{"compound": "α-PbO2-type SnO2", "space_group": "Pbcn", "method": "HSE06", "theoretical smallest direct gap [eV]": 3.046, "experiment": "SnO2 (Pbcn): band gap 3.74 eV (film, optical transmission)"}
{"compound": "SiO2", "space_group": "P6222", "method": "WC", "theoretical smallest direct gap [eV]": 6.048, "experiment": "SiO2 (P42/mnm): optical gap 8.75 eV (single crystal, 290 K, optical absorption threshold)"}
{"compound": "ordered Ge0.3125Si0.6875", "space_group": "No. 6", "system": "(001) biaxial strain, ε = +1%", "method": "PBE0@PBE", "theoretical smallest direct gap [eV]": 1.730}
{"compound": "marcasite-type OsP2", "space_group": "No. 58", "system": "+2% strain along [100], no Poisson relaxation", "method": "PBEsol", "theoretical smallest direct gap [eV]": 1.065}
{"compound": "Ba3ZrSn2O9", "space_group": "P4/mmm", "method": "TPSS", "theoretical smallest direct gap [eV]": 2.055}
{"compound": "beta-Ga2O3", "space_group": "C2/m", "method": "HSE06@PBE", "theoretical smallest direct gap [eV]": 4.039, "experiment": "smallest direct gap 4.9 eV (β, ARPES)"}
{"compound": "SnZrSSe3", "space_group": "No. 156", "system": "(0001) biaxial strain, ε = -1.2%", "method": "PBEsol", "theoretical smallest direct gap [eV]": 0.947}
{"compound": "Ca4PdO6", "space_group": "R-3c", "system": "-1.2% biaxial strain in the (0001) plane", "method": "HSE06@PBE", "theoretical smallest direct gap [eV]": 3.575}
{"compound": "ordered LiTa0.5Nb0.5O3", "space_group": "No. 146", "method": "LDA", "theoretical smallest direct gap [eV]": 3.489}
{"compound": "ordered Cd0.8Hg0.2S", "space_group": "No. 156", "system": "uniaxial strain ε = +1.6% along [0001]", "method": "HSE06@PBE", "theoretical smallest direct gap [eV]": 1.424}
{"compound": "ordered Mg0.5Cd0.5O", "space_group": "No. 156", "system": "constrained to the MgZnO2 lattice", "method": "HSEsol", "theoretical smallest direct gap [eV]": 2.335}
{"compound": "ordered PbTe0.5S0.5", "space_group": "No. 123", "method": "HSE06", "theoretical smallest direct gap [eV]": 0.541}
{"compound": "Al4SrO7", "space_group": "No. 15", "system": "uniaxial strain ε = -1.2% along [100]", "method": "rSCAN", "theoretical smallest direct gap [eV]": 4.481, "experiment": "Al4SrO7 (C2/c): optical gap 5.11 eV (powder, doped with 15% Dy3+, combustion synthesis, UV absorption)"}
{"compound": "Al2BiYO6", "space_group": "No. 155", "method": "PBE", "theoretical smallest direct gap [eV]": 2.681}
{"compound": "NbNa3O8", "space_group": "No. 121", "method": "HSE06@PBE", "theoretical smallest direct gap [eV]": 5.122}
{"compound": "ZnCd2SeTe2", "space_group": "No. 156", "system": "+1.5% (0001) biaxial strain, out-of-plane dimension fixed", "method": "HSE06@PBE", "theoretical smallest direct gap [eV]": 1.113}